Task: estimate the PBE+U result for Li2Mn3NbO8 (Cc, no. 9).
Answer: lattice constant a 6.024 Å, lattice constant b 10.28 Å, lattice constant c 9.925 Å and β of the conventional cell 93.80 °

Task: estimate the DFT (PBEsol) result for TaNbP4 (Cm, no. 8).
Answer: lattice constant a 8.828 Å, lattice constant b 3.246 Å, lattice constant c 7.483 Å, density 7.051 g/cm³, mean distance to the nearest neighbour 2.449 Å and β of the conventional cell 119.1 °

Task: estimate the DFT (PBEsol) result for CoPt2Ni (Cm) (-0.5% uniaxial strain along [100]).
Answer: lattice constant a 8.748 Å, lattice constant b 2.670 Å, lattice constant c 4.514 Å, density 16.30 g/cm³, mean distance to the nearest neighbour 2.568 Å and shortest distance from Co to its first shell of neighbours 2.567 Å

Task: estimate the PBE+D3(BJ) result for sulphotsumoite (Bi3Te2S) (-1.6% biaxial strain in the (0001) plane).
Answer: lattice constant a 4.251 Å, lattice constant c 23.64 Å, density 8.205 g/cm³, mean distance to the nearest neighbour 2.979 Å, shortest distance from Bi to its first shell of neighbours 2.766 Å and longest distance from Bi to its first shell of neighbours 3.205 Å
Experiment gives unstrained Bi3Te2S (sulphotsumoite, P-3m1) a = 4.316, c = 23.43 Å and a density of 8.03 g/cm³ (from X-ray cell).

Q: What does DFT (PBEsol) give for D022 TaAl3 (I4/mmm, no. 139)?
A: The lattice constant a is 3.826 Å, the lattice constant c is 8.498 Å, the density is 6.991 g/cm³, the mean distance to the nearest neighbour is 2.706 Å, the shortest distance from Ta to its first shell of neighbours is 2.706 Å and the longest distance from Ta to its first shell of neighbours is 2.859 Å.
In experiments on it, a = 5.433 Å (D0_22 type, larger face-centred cell) and the density is 7.02 g/cm³ (given as specific gravity).

Task: estimate the DFT (PBEsol) result for HfTi3Si2Ge2 (Pm, no. 6) (+2% uniaxial strain along [100]).
Answer: lattice constant a 5.203 Å, lattice constant b 3.688 Å, lattice constant c 6.616 Å, density 6.848 g/cm³, mean distance to the nearest neighbour 2.547 Å and shortest distance from Ti to its first shell of neighbours 2.546 Å

Task: estimate the DFT (PBEsol) result for In3AuSn (Cm, no. 8) (+2.4% biaxial strain in the (001) plane).
Answer: lattice constant a 22.64 Å, lattice constant b 3.581 Å, lattice constant c 3.104 Å, density 8.895 g/cm³, mean distance to the nearest neighbour 3.014 Å and shortest distance from Sn to its first shell of neighbours 3.104 Å

Task: estimate the DFT (PBEsol) result for Cu2IrGa (Fm-3m).
Answer: lattice constant a 5.903 Å, density 12.56 g/cm³, mean distance to the nearest neighbour 2.556 Å, shortest distance from Ir to its first shell of neighbours 2.556 Å and longest distance from Ir to its first shell of neighbours 2.556 Å

Task: estimate the DFT (PBE) result for ZrCSi (Fdd2, no. 43) (at 1.5 GPa) (remark: doubtful).
Answer: lattice constant a 5.864 Å, lattice constant b 6.984 Å, lattice constant c 8.332 Å and mean distance from the Zr site to its 3 nearest neighbours 2.252 Å

Q: What does DFT (PBEsol) give for In2Ga3As5 (C2, no. 5) (-1.2% uniaxial strain along [100])?
A: The lattice constant a is 12.84 Å, the lattice constant b is 5.864 Å, the lattice constant c is 9.127 Å, the density is 5.484 g/cm³, the mean distance to the nearest neighbour is 2.485 Å and the shortest distance from Ga to its first shell of neighbours is 2.450 Å.

Task: estimate the DFT (PBE) result for Lu3Ni2Ge3 (Cmcm, no. 63).
Answer: lattice constant a 4.150 Å, lattice constant b 10.08 Å and lattice constant c 13.82 Å

Q: What does rev-vdW-DF2 give for Ge2Sc2Te5 (R3m, no. 160) (at 1 GPa)?
A: The lattice constant a is 4.056 Å, the lattice constant c is 52.96 Å, the density is 5.765 g/cm³, the mean distance to the nearest neighbour is 2.831 Å, the shortest distance from Te to its first shell of neighbours is 2.774 Å and the longest distance from Te to its first shell of neighbours is 3.000 Å.

Task: estimate the DFT (PBE) result for CuGaSSe (Pmm2, no. 25) (+1% biaxial strain in the (001) plane).
Answer: lattice constant a 3.896 Å, lattice constant b 3.952 Å, lattice constant c 5.514 Å, density 4.778 g/cm³, mean distance to the nearest neighbour 2.359 Å and shortest distance from S to its first shell of neighbours 2.303 Å

Q: What does DFT (PBEsol) give for alpha-CaGe2 (+2% biaxial strain in the (0001) plane)?
A: The lattice constant a is 4.073 Å, the lattice constant c is 9.899 Å, the density is 4.328 g/cm³, the mean distance to the nearest neighbour is 2.712 Å, the shortest distance from Ge to its first shell of neighbours is 2.580 Å and the longest distance from Ge to its first shell of neighbours is 2.580 Å.

Task: estimate the DFT (PBEsol) result for Cr3AlB4 (Pmmm, no. 47) (-1.5% uniaxial strain along [010]).
Answer: lattice constant a 2.912 Å, lattice constant b 2.875 Å, lattice constant c 8.068 Å, density 5.562 g/cm³, mean distance to the nearest neighbour 1.943 Å and shortest distance from B to its first shell of neighbours 1.718 Å
Experimentally, Cr3AlB4 (Pmmm) has a = 2.96, b = 2.98, c = 8.01 Å (diffraction, on the paper's own axes).

Task: estimate the DFT (PBEsol) result for AuInCr4Se8 (F-43m).
Answer: lattice constant a 10.62 Å, density 6.388 g/cm³ and mean distance to the nearest neighbour 2.510 Å

Task: estimate the DFT (r2SCAN) result for a sheet of SnSSe.
Answer: lattice constant a 3.755 Å, lattice constant b 6.491 Å, mean distance to the nearest neighbour 2.625 Å and height between the outermost atoms 3.211 Å

Q: What does DFT (PBEsol) give for AlInGa2O6 (P-3m1, no. 164)?
A: The lattice constant a is 3.211 Å, the lattice constant c is 11.97 Å, the density is 5.858 g/cm³, the mean distance to the nearest neighbour is 1.961 Å, the shortest distance from Ga to its first shell of neighbours is 1.854 Å and the longest distance from Ga to its first shell of neighbours is 1.996 Å.

Q: What does DFT (r2SCAN) give for CaTiMoO6 (P312) (-1% uniaxial strain along [0001])?
A: The lattice constant a is 5.132 Å, the lattice constant c is 4.950 Å, the density is 4.117 g/cm³, the mean distance to the nearest neighbour is 1.972 Å, the shortest distance from Mo to its first shell of neighbours is 1.916 Å and the longest distance from Mo to its first shell of neighbours is 1.916 Å.

Task: estimate the DFT (r2SCAN) result for In4PAsSb2 (P3m1, no. 156).
Answer: lattice constant a 4.433 Å, lattice constant c 14.61 Å, density 5.400 g/cm³, mean distance to the nearest neighbour 2.684 Å, shortest distance from In to its first shell of neighbours 2.567 Å and longest distance from In to its first shell of neighbours 2.843 Å

Q: What does PBE+D3(BJ) give for PtNiO4 (C2/m) (-2% biaxial strain in the (100) plane)?
A: The lattice constant a is 9.040 Å, the lattice constant b is 2.937 Å, the lattice constant c is 5.064 Å, the density is 8.021 g/cm³, the mean distance to the nearest neighbour is 1.911 Å and the shortest distance from O to its first shell of neighbours is 1.878 Å.

Q: What does DFT (r2SCAN) give for NaLiMg2F6 (Amm2, no. 38) (-1% biaxial strain in the (100) plane)?
A: The lattice constant a is 7.283 Å, the lattice constant b is 2.909 Å, the lattice constant c is 9.505 Å, the density is 3.175 g/cm³, the mean distance to the nearest neighbour is 1.996 Å and the shortest distance from Li to its first shell of neighbours is 1.977 Å.

Q: What does PBE+D3(BJ) give for In2SbBi (P4mm, no. 99)?
A: The lattice constant a is 4.892 Å, the lattice constant c is 14.27 Å, the density is 8.174 g/cm³, the mean distance to the nearest neighbour is 3.068 Å, the shortest distance from Sb to its first shell of neighbours is 3.030 Å and the longest distance from Sb to its first shell of neighbours is 3.050 Å.

Task: estimate the PBE+D3(BJ) result for CdCl2 (R-3m, no. 166) (-1% biaxial strain in the (0001) plane).
Answer: lattice constant a 3.819 Å, lattice constant c 17.63 Å, density 4.100 g/cm³, mean distance to the nearest neighbour 2.648 Å, shortest distance from Cl to its first shell of neighbours 2.648 Å and longest distance from Cl to its first shell of neighbours 2.648 Å
In experiments on unstrained CdCl2 (CdCl2 type, R-3m), a = 3.846 Å. In experiments on unstrained CdCl2 (hexagonal, R-3m), the density is 4.047 g/cm³ (298 K).